First-principles data

Mg₆Rh₄ZnCdSi₄ in Cm by GGA-PBEsol -> N(E) within ~0.4 eV of E_F 0.242 states/eV per atom
Bi₂Te₃ in P-3m1, biaxial ε_∥ = -2%, (0001) plane by HSE06+D3 -> calculated min. direct gap 1.207 eV, hole effective mass (harmonic mean over directions) 0.463 m0, energy relative to the unstrained structure 5.612 meV per atom, average in-plane normal stress (+ tensile, − compressive) -1.448 GPa [expt.: unstrained Bi2Te3 (R-3m): smallest direct gap 0.18 eV, hole mass 0.21 m_e (300 K)]
Ag₃CuS₂ in I4₁/a, (001) plane strained biaxially by +1.6%, remaining dimensions unchanged by DD-r²SCANH -> calculated min. direct gap 1.994 eV, median ħω of optical transitions 4.934 eV [expt.: unstrained Ag3CuS2 (room-temperature tetragonal, I41/amd): band gap 1.05 eV (powder, 300 K, diffuse reflectance)]
C₅H₁₃Cl₃N₂Mn in P2₁ by HSE06+D3 -> average nearest-neighbor distance at the 5-coordinate Mn site 2.364 angstrom
bcc SF₆ in Im-3m, at p = 2 GPa by LDA -> calculated energy band gap 6.07 eV
MgLa3O in Pmmm by r²SCAN -> cell volume per atom 27.5 Å³ per atom
Nb₅Pb in Cmmm by r²SCAN -> unit cell dimension a 4.678 angstrom, lattice parameter b 13.84 angstrom, lattice parameter c 3.498 angstrom, density 9.851 g cm⁻³, average nearest-neighbor distance ⟨d_NN⟩ 2.845 angstrom, shortest center-to-vertex distance in the Pb coordination polyhedron 2.920 angstrom
YIn3B4O12 in R32, at 16 GPa by GGA-PBEsol -> electron effective mass 0.51 m0
Co₂TaSi₂ in I4/mmm, biaxial ε_∥ = -2.4%, (100) plane by r²SCAN -> lattice parameter c 9.433 angstrom, density 9.729 g cm⁻³, average nearest-neighbor distance ⟨d_NN⟩ 2.286 angstrom, shortest center-to-vertex distance in the Ta coordination polyhedron 2.773 angstrom, largest Ta–ligand distance in the first coordination shell 3.014 angstrom, strain component in the direction normal to (100) 2.088 %
ReNi₅Al in P4/mmm by HSE -> formation enthalpy 0.11 eV atom⁻¹
Fe₃PtMn₄ in Pmmm by PET-OMat-S (machine-learned potential) -> modulus of rigidity (Hill average) 104.2 GPa, Young's modulus (Voigt–Reuss–Hill average) 204.1 GPa, polycrystalline Poisson's ratio ν (Hill average) -0.021, polycrystalline longitudinal elastic wave velocity v_l 4.421 km/s, polycrystalline transverse sound velocity 3.157 km/s, Debye temperature from elastic constants 449.9 K
CoRu₂Ni in P4/mmm by PET-OMat-S (machine-learned potential) -> cell volume per atom 12.3 Å³ per atom
Sc₄ZrNi₅ in P4/mmm by MACE-MPA-0 (machine-learned potential) -> formation enthalpy -0.47 eV atom⁻¹
Pd₄Co₃Sn₂ in C2/m by PBEsol+SOC -> magnetic moment per atom 0.54 Bohr magnetons per atom
Sr3Ga2As4 in C2/c, +1.6% biaxial strain in the (100) plane, other dimensions held by PET-OMAD-S+D3(BJ) (machine-learned potential) -> energy relative to the unstrained structure 4.626 meV per atom, average in-plane normal stress (+ tensile, − compressive) 1.775 GPa
Ti₃HfCN₃ in P4/mmm, +1.5% uniaxial deformation along [110] by GFN1-xTB (tight binding) -> energy relative to the unstrained structure 2.399 meV per atom, σ (uniaxial, tension positive) 4.726 GPa
LiScTi₂O₆ in R3 by SevenNet-l3i5 (machine-learned potential) -> formation enthalpy -3.03 eV atom⁻¹
Cr₂Fe in Fmmm by GGA-PBEsol -> formation enthalpy 0.05 eV atom⁻¹
SrCaBi₄O₈ in Cm by HSE06+D3 -> calculated energy band gap 3.90 eV
TiW₂Mo₄Al in R3m, 50% unlike-species pairs, R3m ordering by r²SCAN -> N(E) within ~0.4 eV of E_F 0.837 states/eV per atom, E − E(R-3m order, 100% unlike pairs) 15.34 meV per atom
Fe₄GaAlN₂ in P-6m2 by LDA -> magnetic moment per atom 0.02 Bohr magnetons per atom
ordered GeSe₀.₇₅Te₀.₂₅ in Pm by rev-vdW-DF2 -> hole effective mass (harmonic mean over directions) 0.342 m0
Cu2HgSiS4 in I-42m by PET-MAD-S 1.6+D3(BJ) (machine-learned potential) (remark: without LO-TO splitting) -> highest Γ-point phonon frequency 497 cm⁻¹
MgCd2ZnTe4 in R3m, R3m order with 30% unlike pairs by HSE -> formation enthalpy -0.69 eV atom⁻¹